{"formula": "Pb4C3Ge", "sg": "P-4m2", "case": "+3% biaxial strain in the (001) plane", "xc": "DFT-PBEsol", "cell length a [Å]": 3.955, "c-axis length [Å]": 11.26, "crystal density [g cm⁻³]": 8.844, "average nearest-neighbour interatomic distance [Å]": 2.386, "shortest bond length from Ge to its first coordination sphere [Å]": 2.711, "longest Ge–neighbour distance in the first coordination sphere [Å]": 2.711}
{"formula": "Gd2Pt3Si2", "sg": "Pbam, no. 55", "xc": "PBE+U", "cell length a [Å]": 6.779, "unit-cell edge length b [Å]": 8.974, "c-axis length [Å]": 4.216}
{"formula": "CsRb2MnF5", "sg": "P4/mbm, no. 127", "xc": "PBE+U", "cell length a [Å]": 7.665, "c-axis length [Å]": 6.732}
{"formula": "cinnabar-type HgTe", "xc": "DFT-PBE", "remark": "doubtful", "cell length a [Å]": 4.740}
{"formula": "PtNiSi", "sg": "I-4m2, no. 119", "xc": "DFT-PBEsol", "cell length a [Å]": 3.904, "c-axis length [Å]": 5.436, "crystal density [g cm⁻³]": 11.30, "average nearest-neighbour interatomic distance [Å]": 2.379}
{"formula": "YSiGeNbS8", "sg": "I-4m2", "case": "-1% biaxial strain in the (001) plane", "xc": "DFT (LDA)", "cell length a [Å]": 8.171, "c-axis length [Å]": 7.445, "crystal density [g cm⁻³]": 3.602, "average nearest-neighbour interatomic distance [Å]": 2.233, "shortest bond length from Nb to its first coordination sphere [Å]": 2.518, "longest Nb–neighbour distance in the first coordination sphere [Å]": 2.603}
{"formula": "AlBN2", "sg": "P-3m1, no. 164", "xc": "PBE+D3(BJ)", "cell length a [Å]": 2.868, "c-axis length [Å]": 13.74, "crystal density [g cm⁻³]": 2.232, "average nearest-neighbour interatomic distance [Å]": 1.656, "shortest bond length from Al to its first coordination sphere [Å]": 1.656, "longest Al–neighbour distance in the first coordination sphere [Å]": 1.656}
{"formula": "Sn3SiSe8", "sg": "P-3m1, no. 164", "case": "(0001)-plane biaxial strain: -0.75%", "xc": "PBE+D3(BJ)", "cell length a [Å]": 3.714, "c-axis length [Å]": 24.22, "crystal density [g cm⁻³]": 5.831, "average nearest-neighbour interatomic distance [Å]": 2.658, "shortest bond length from Se to its first coordination sphere [Å]": 2.549, "longest Se–neighbour distance in the first coordination sphere [Å]": 2.695}
{"formula": "Li4Mg", "sg": "C2/m, no. 12", "case": "(001)-plane biaxial strain: +3%", "xc": "DFT-PBEsol", "cell length a [Å]": 14.38, "unit-cell edge length b [Å]": 5.079, "c-axis length [Å]": 2.955, "crystal density [g cm⁻³]": 0.820, "average nearest-neighbour interatomic distance [Å]": 2.911, "shortest bond length from Li to its first coordination sphere [Å]": 2.845}
{"formula": "orthorhombic La2TiO5", "xc": "DFT-PBEsol", "cell length a [Å]": 10.96, "unit-cell edge length b [Å]": 3.902, "c-axis length [Å]": 11.36, "crystal density [g cm⁻³]": 5.547, "average nearest-neighbour interatomic distance [Å]": 2.064, "shortest bond length from La to its first coordination sphere [Å]": 2.367, "expt.": "a = 11.007, b = 3.944, c = 11.4 Å (293 K, diffraction, on the paper's own axes), density 5500 kg/m³, or 5.5 g/cm³"}
{"formula": "NbWSe2Te2", "sg": "P-6m2", "xc": "rev-vdW-DF2", "cell length a [Å]": 3.493, "c-axis length [Å]": 13.32, "crystal density [g cm⁻³]": 8.140, "average nearest-neighbour interatomic distance [Å]": 2.674}
{"formula": "HgAgBrI", "sg": "P3m1, no. 156", "case": "P = 6 GPa", "xc": "PBE+D3(BJ)", "remark": "doubtful", "cell length a [Å]": 3.821, "c-axis length [Å]": 23.57, "longest Hg–neighbour distance in the first coordination sphere [Å]": 3.594}